First-principles data

ZrAg5Sn2 intermetallic [Pmm2], +2% biaxial strain in the (100) plane / r²SCAN / unit-cell parameter a 4.623 angstrom / unit cell dimension b 6.050 angstrom / cell length c 5.743 angstrom / theoretical density 8.974 g cm⁻³ / average nearest-neighbor distance ⟨dNN⟩ 2.920 angstrom / d_min(Sn–first shell) 2.918 angstrom
tungsten molybdenum silicide WMoSi4 [Cmmm], +1.5% biaxial strain in the (100) plane / LDA / unit-cell parameter a 4.474 angstrom / unit cell dimension b 7.891 angstrom / cell length c 4.565 angstrom / theoretical density 8.081 g cm⁻³ / average nearest-neighbor distance ⟨dNN⟩ 2.586 angstrom / d_min(W–first shell) 2.586 angstrom
Na9Sn4 [Cmcm], +1% biaxial strain in the (001) plane / r²SCAN / unit-cell parameter a 5.442 angstrom / unit cell dimension b 9.437 angstrom / cell length c 28.85 angstrom / theoretical density 3.057 g cm⁻³ / average nearest-neighbor distance ⟨dNN⟩ 3.125 angstrom / d_min(Na–first shell) 3.135 angstrom [measured: Na9Sn4 (Cmcm): a = 5.42, b = 9.39, c = 29.62 Å (diffraction, on the paper's own axes)]
AlBNAs [Pmm2] / GGA-PBEsol / unit-cell parameter a 2.704 angstrom / unit cell dimension b 3.578 angstrom / cell length c 5.029 angstrom / theoretical density 4.324 g cm⁻³ / average nearest-neighbor distance ⟨dNN⟩ 1.815 angstrom
InGaSe2 [I222] / r²SCAN / unit-cell parameter a 6.559 angstrom / unit cell dimension b 7.941 angstrom / cell length c 8.022 angstrom / theoretical density 5.445 g cm⁻³ / average nearest-neighbor distance ⟨dNN⟩ 2.670 angstrom
ilmenite-type LiNbO3 [R-3] / GGA-PBEsol / unit-cell parameter a 5.195 angstrom / cell length c 14.17 angstrom / theoretical density 4.446 g cm⁻³ / average nearest-neighbor distance ⟨dNN⟩ 1.937 angstrom / d_min(O–first shell) 1.887 angstrom / maximum distance from O to its first-shell neighbors 2.239 angstrom [measured: a = 5.212, c = 14.356 Å (diffraction); LiNbO3 (trigonal 3m, R3c): density 4.64 g/cm³ (single crystal)]
rock-salt silver monofluoride / LDA / unit-cell parameter a 4.784 angstrom / theoretical density 7.698 g cm⁻³ / average nearest-neighbor distance ⟨dNN⟩ 2.392 angstrom [measured: a = 4.92 Å (rocksalt, 298 K), density 7.076 g/cm³ (293 K)]
BaSrHfSnO6 [Pmmm], +0.8% uniaxial strain along [010] / r²SCAN / unit-cell parameter a 4.128 angstrom / unit cell dimension b 5.858 angstrom / cell length c 5.811 angstrom / theoretical density 7.305 g cm⁻³ / average nearest-neighbor distance ⟨dNN⟩ 2.227 angstrom / d_min(O–first shell) 2.054 angstrom
platinum palladium nickel silicide PtPd2Ni3Si3 [Pm], +2% biaxial strain in the (001) plane / GGA-PBE / unit-cell parameter a 6.412 angstrom / unit cell dimension b 3.467 angstrom / cell length c 6.234 angstrom / theoretical density 9.230 g cm⁻³ / average nearest-neighbor distance ⟨dNN⟩ 2.360 angstrom / d_min(Pd–first shell) 2.309 angstrom
In8TeSeS6 [Cm], -0.5% biaxial strain in the (010) plane / GGA-PBE / unit-cell parameter a 10.00 angstrom / unit cell dimension b 8.177 angstrom / cell length c 11.81 angstrom / theoretical density 4.958 g cm⁻³ / average nearest-neighbor distance ⟨dNN⟩ 2.577 angstrom / d_min(Se–first shell) 2.666 angstrom
Pd5NiGe3 [Amm2], -0.8% biaxial strain in the (001) plane / r²SCAN / unit-cell parameter a 3.500 angstrom / unit cell dimension b 11.35 angstrom / cell length c 6.555 angstrom / theoretical density 10.31 g cm⁻³ / average nearest-neighbor distance ⟨dNN⟩ 2.460 angstrom / d_min(Ni–first shell) 2.384 angstrom
3R delafossite YCuO2, -0.5% uniaxial strain along [0001] / GGA-PBEsol / unit-cell parameter a 3.518 angstrom / cell length c 16.85 angstrom / theoretical density 5.088 g cm⁻³ / average nearest-neighbor distance ⟨dNN⟩ 1.918 angstrom / d_min(Cu–first shell) 1.802 angstrom / maximum distance from Cu to its first-shell neighbors 1.802 angstrom [measured: unstrained YCuO2 (delafossite, R-3m): a = 3.533, c = 17.136 Å]
TiO (titanium(II) oxide) [P42/mmc], at 10 GPa / LDA / unit-cell parameter a 3.063 angstrom / cell length c 4.794 angstrom / theoretical density 4.716 g cm⁻³ / average nearest-neighbor distance ⟨dNN⟩ 1.945 angstrom / average O-site bond length (4 nearest neighbors) 1.945 angstrom [measured: TiO (phase not stated) at ambient pressure: density 4.958 g/cm³ (298 K)]
SbNbS4 [P-6m2] / rVV10 / unit-cell parameter a 3.502 angstrom / cell length c 12.33 angstrom / theoretical density 4.350 g cm⁻³ / average nearest-neighbor distance ⟨dNN⟩ 2.607 angstrom
Ga2Al2SbAs3 [Amm2], -0.75% uniaxial strain along [010] / GGA-PBEsol / unit-cell parameter a 4.092 angstrom / unit cell dimension b 8.130 angstrom / cell length c 11.61 angstrom / theoretical density 4.642 g cm⁻³ / average nearest-neighbor distance ⟨dNN⟩ 2.475 angstrom / d_min(Sb–first shell) 2.585 angstrom
SrCaHfZrO6 [F-43m], at 12 GPa / r²SCAN / unit-cell parameter a 8.056 angstrom / theoretical density 6.268 g cm⁻³ / average nearest-neighbor distance ⟨dNN⟩ 2.175 angstrom / d_min(Hf–first shell) 2.004 angstrom / maximum distance from Hf to its first-shell neighbors 2.004 angstrom / relative change in volume ΔV/V0 -5.876 %
cobalt nickel silicide CoNi4Si10 [R-3m] / GGA-PBEsol / unit-cell parameter a 3.792 angstrom / cell length c 46.46 angstrom / theoretical density 4.948 g cm⁻³ / average nearest-neighbor distance ⟨dNN⟩ 2.303 angstrom / d_min(Si–first shell) 2.264 angstrom / maximum distance from Si to its first-shell neighbors 2.675 angstrom
Pd3Bi2Se2 [C2/m], -1% biaxial strain in the (100) plane / GGA-PBE / unit-cell parameter a 12.00 angstrom / unit cell dimension b 8.483 angstrom / cell length c 8.451 angstrom / theoretical density 9.437 g cm⁻³ / average nearest-neighbor distance ⟨dNN⟩ 2.589 angstrom / d_min(Se–first shell) 2.480 angstrom [measured: Pd3Bi2Se2 (C2/m): a = 11.748, b = 8.433, c = 8.422 Å (293 K, X-ray powder diffraction, on the paper's own axes)]
InAlPSb [R3m] / GGA-PBEsol / unit-cell parameter a 4.212 angstrom / cell length c 21.07 angstrom / theoretical density 4.534 g cm⁻³ / average nearest-neighbor distance ⟨dNN⟩ 2.553 angstrom
copper manganese antimonide CuMnSb [I-4m2], -1% biaxial strain in the (001) plane / GGA-PBE / unit-cell parameter a 4.278 angstrom / cell length c 6.132 angstrom / theoretical density 7.110 g cm⁻³ / average nearest-neighbor distance ⟨dNN⟩ 2.632 angstrom / d_min(Sb–first shell) 2.632 angstrom / maximum distance from Sb to its first-shell neighbors 2.632 angstrom
WSeTe [P63mc], -1.5% biaxial strain in the (0001) plane / PBE+D3(BJ) / unit-cell parameter a 3.336 angstrom / cell length c 13.32 angstrom / theoretical density 10.10 g cm⁻³ / average nearest-neighbor distance ⟨dNN⟩ 2.594 angstrom / d_min(Te–first shell) 2.711 angstrom / maximum distance from Te to its first-shell neighbors 2.711 angstrom
Mn3Co3Pt2 intermetallic [P4mm], +2.4% uniaxial strain along [110] / GGA-PBE (remark: not the ground state) / unit-cell parameter a 3.847 angstrom / cell length c 7.284 angstrom / theoretical density 11.27 g cm⁻³ / average nearest-neighbor distance ⟨dNN⟩ 2.574 angstrom / d_min(Mn–first shell) 2.574 angstrom / maximum distance from Mn to its first-shell neighbors 2.818 angstrom
IrRhAl2 intermetallic [P4/mmm] / GGA-PBE / unit-cell parameter a 3.009 angstrom / cell length c 6.020 angstrom / theoretical density 10.64 g cm⁻³ / average nearest-neighbor distance ⟨dNN⟩ 2.601 angstrom
calcium silver cobalt arsenide CaAgCoAs2 [I-4m2], -1% biaxial strain in the (001) plane / GGA-PBE / unit-cell parameter a 4.142 angstrom / cell length c 11.13 angstrom / theoretical density 6.205 g cm⁻³ / average nearest-neighbor distance ⟨dNN⟩ 2.673 angstrom / d_min(Co–first shell) 2.539 angstrom / maximum distance from Co to its first-shell neighbors 2.539 angstrom
V3Sb2 [R-3m], +1% biaxial strain in the (0001) plane / r²SCAN / unit-cell parameter a 5.546 angstrom / cell length c 20.35 angstrom / theoretical density 7.286 g cm⁻³ / average nearest-neighbor distance ⟨dNN⟩ 2.663 angstrom / d_min(V–first shell) 2.597 angstrom / maximum distance from V to its first-shell neighbors 2.948 angstrom [measured: unstrained V3Sb2 (Fe3Sn2 type, R-3m): density 7.27 g/cm³ (X-ray density, X-ray diffraction); unstrained V3Sb2 (R-3m): a = 5.544, c = 20.353 Å (295 K, powder XRD)]
cubic rubidium hexabromostannate(IV), at 4 GPa / GGA-PBEsol / unit-cell parameter a 10.04 angstrom / theoretical density 5.040 g cm⁻³ / average nearest-neighbor distance ⟨dNN⟩ 2.792 angstrom / d_min(Sn–first shell) 2.575 angstrom / maximum distance from Sn to its first-shell neighbors 2.575 angstrom / relative change in volume ΔV/V0 -15.47 % [measured: Rb2SnBr6 (Fm-3m) at ambient pressure: a = 10.678 Å (powder X-ray diffraction)]
Sr2Fe2OS2F2 [I4/mmm], spins ferromagnetic / GGA-PBE / unit-cell parameter a 4.029 angstrom / cell length c 18.27 angstrom / theoretical density 4.536 g cm⁻³ / average nearest-neighbor distance ⟨dNN⟩ 2.359 angstrom [measured: Sr2Fe2OS2F2 (tetragonal layered oxychalcogenide, I4/mmm): a = 4.036, c = 17.991 Å (300 K, neutron powder diffraction)]
α-trisilicon tetranitride [P31c], +1.5% biaxial strain in the (11-20) plane / GGA-PBEsol / unit-cell parameter a 7.843 angstrom / cell length c 5.720 angstrom / theoretical density 3.097 g cm⁻³ / average nearest-neighbor distance ⟨dNN⟩ 1.742 angstrom / d_min(Si–first shell) 1.737 angstrom / maximum distance from Si to its first-shell neighbors 1.769 angstrom [measured: unstrained Si3N4 (hexagonal, P31c): a = 7.748, c = 5.618 Å (298 K, hexagonal form with the longer c axis); unstrained Si3N4 (α, P31c): density 3.2 g/cm³ (ceramic, hot pressed)]
Cd8Se5Te3 [P3m1], -1% biaxial strain in the (0001) plane / GGA-PBEsol / unit-cell parameter a 4.370 angstrom / cell length c 29.10 angstrom / theoretical density 5.786 g cm⁻³ / average nearest-neighbor distance ⟨dNN⟩ 2.670 angstrom / d_min(Te–first shell) 2.758 angstrom / maximum distance from Te to its first-shell neighbors 2.811 angstrom
Co5Pd intermetallic [Cm], no spin / GGA-PBEsol / unit-cell parameter a 9.151 angstrom / unit cell dimension b 2.499 angstrom / cell length c 5.863 angstrom / theoretical density 10.30 g cm⁻³ / average nearest-neighbor distance ⟨dNN⟩ 2.389 angstrom
Sr2TiSnO6 [I4/m] / GGA-PBE / unit-cell parameter a 5.655 angstrom / cell length c 8.117 angstrom / theoretical density 5.601 g cm⁻³ / average nearest-neighbor distance ⟨dNN⟩ 2.117 angstrom / d_min(Ti–first shell) 1.977 angstrom / maximum distance from Ti to its first-shell neighbors 1.979 angstrom
lithium iron manganese oxide Li2FeMn3O8 [R-3m] / PBE+U / unit-cell parameter a 5.933 angstrom / cell length c 14.51 angstrom